Cu2TiAl in #225 | the RPA on formation and cohesion (on PBEsol's orbitals) (remark: from hcp Ti) | compound formation energy from RPA total energies: -0.32 eV per atom
TlAgP2S6 in #5 | r2SCAN+rVV10 | E_f: -0.28 eV per atom
Ba2ZrSnO6 in #225 | DFT-HSE06 | magnetization M: 0.00 μB/atom
CsMnH3 in #194 | r2SCAN+rVV10 | V/N: 15.5 Å³/atom
Cr5F13 in #11 | r2SCAN+U | magnetization M: 0.00 μB/atom
Y3Pt2CuAl3 in #189, no spin | DFT-r2SCAN | bulk modulus B: 108 GPa
Li2MgSi in F-43m | DFT-r2SCAN | V/N: 16.0 Å³/atom
CeCo9Si4 in I4/mcm | DFT-PBEsol (remark: the magnetic order is undecided) | magnetization M: 0.18 μB/atom
Nb2I5Br3 in P1 | r2SCAN+D4 | V/N: 34.9 Å³/atom
CaPb in #63 | DFT-r2SCAN | magnetization M: 0.00 μB/atom
U2Mn in #191 | DFT-r2SCAN | largest site-resolved magnetic moment: 3.16 μB | magnetization: 0.42 T | abs(P(E_F)): 19 % | energy by which FM order is favored over the best competing order: 27.8 meV per magnetic atom
Li3PS4 (lithium thiophosphate) in #215 | r2SCAN+rVV10 | magnetization M: 0.00 μB/atom
PbCo(TeO3)2 in #4 | r2SCAN+U | E_f: -1.22 eV per atom
FeNiP in P4/nmm | r2SCAN+rVV10 | magnetization M: 0.00 μB/atom
Mg4TeSe3 in #121 | HSEsol | magnetization M: 0.00 μB/atom
Cs2NaLaSb2 in #72 | DFT-r2SCAN | V/N: 45.2 Å³/atom
Ag3I5 in #166 | r2SCAN+rVV10 | E_f: -0.17 eV per atom
Mn4Fe6O12Se in #217 | r2SCAN+U | ρ_calc: 3.80 g cm⁻³ | energy above the lowest-energy combination of other phases: 80 meV per atom
MoO3 in Ima2 | r2SCAN+U | ρ_calc: 4.37 g cm⁻³ | energy above the lowest-energy combination of other phases: 42 meV per atom; vs lab value: MoO3 (Pnma): density = 4.7 g/cm³ (given as relative density)
ScMgTl in Cmmm | DFT-r2SCAN | V/N: 22.5 Å³/atom
Ba3BN3 in #123 | DFT-r2SCAN | calculated min. direct gap: 0.85 eV
Ba3W2O9 in #167 | r2SCAN+rVV10 | E_f: -2.98 eV per atom
CsAuBrCl2 in #140 | DFT-HSE06 | calculated band gap: 0.00 eV
Hg7O6Cl2 in #2, pH: 7 | a Pourbaix diagram (r2SCAN+rVV10, with tabulated energies of ions and oxides) | thermodynamic driving force for aqueous decomposition at pH 7 and a potential of 1.23 V: 0.12 eV per atom | dissolved plus gaseous atom fraction on an O- and H-free basis (pH = 7, E = 1.23 V): 100 % | volume of oxygen-bearing solid decomposition products relative to the original volume at 1.23 V and pH 7: 0.0